Calculated properties

Q: What does PET-OMat-S (machine-learned potential) give for cubic BaZrO3 in Pm-3m?
A: The V/N is 15.2 Å^3/atom.
In experiments on BaZrO3 (Pm-3m), the volume is 14.73 Å³/atom (diffraction).

Task: estimate the rev-vdW-DF2 result for WMoTe4 in P-3m1, trigonal (ε_biax = +0.75% in the (0001) plane).
Answer: V/N 25.7 Å^3/atom

Q: What does DFT (PBEsol) give for CdHg2Zn3Se6 in Cm?
A: The V/N is 25.4 Å^3/atom.

Task: estimate the CHGNet 0.3.0 (machine-learned potential) result for LaMnZn2 in P4/mmm, tetragonal (-2% axial strain in the [100] direction).
Answer: V/N 20.1 Å^3/atom

Q: What does DFT (r2SCAN) give for Sc3AlN4 in P-43m?
A: The V/N is 13.5 Å^3/atom.

Task: estimate the DFT (PBEsol) result for nickel indium sulfide thiospinel.
Answer: V/N 19.9 Å^3/atom

Task: estimate the DFT (PBEsol) result for Hf2ZrSi3N8 in P1, triclinic.
Answer: V/N 11.5 Å^3/atom

Q: What does PET-OMat-S (machine-learned potential) give for K3Au3Sb2 in R-3m, rhombohedral (-1.5% axial strain in the [0001] direction)?
A: The V/N is 31.8 Å^3/atom.
In experiments on unstrained K3Au3Sb2 (R-3m), the volume is 29.83 Å³/atom (diffraction).

Q: What does DFT (PBEsol) give for WVN2 in P4/mmm?
A: The V/N is 9.4 Å^3/atom.

Q: What does DFT (PBEsol) give for SiGe7 in P-43m, cubic (ε_biax = -0.8% in the (111) plane)?
A: The V/N is 22.3 Å^3/atom.

Task: estimate the DFT (PBE) result for Cr4O5 in Cmcm, orthorhombic.
Answer: V/N 10.0 Å^3/atom

Task: estimate the PET-OMat-S (machine-learned potential) result for LaLuAl2O6 in I-42m (at 3 GPa).
Answer: V/N 10.4 Å^3/atom

Task: estimate the PET-OMat-S (machine-learned potential) result for La2FeAlO6 in P4/mmm (at 3 GPa).
Answer: V/N 11.1 Å^3/atom

Task: estimate the DFT (LDA) result for GeSi2N4 in Pm, monoclinic (-2% axial strain in the [010] direction).
Answer: V/N 10.8 Å^3/atom

Task: estimate the DFT (PBEsol) result for MgLa2Ge2 in P4/mbm, tetragonal (-2% axial strain in the [110] direction).
Answer: V/N 24.9 Å^3/atom

Task: estimate the PET-MAD-S 1.6 (machine-learned potential) result for Hf3Co2Si3 in Cmcm (+1% biaxial strain in the (001) plane).
Answer: V/N 15.2 Å^3/atom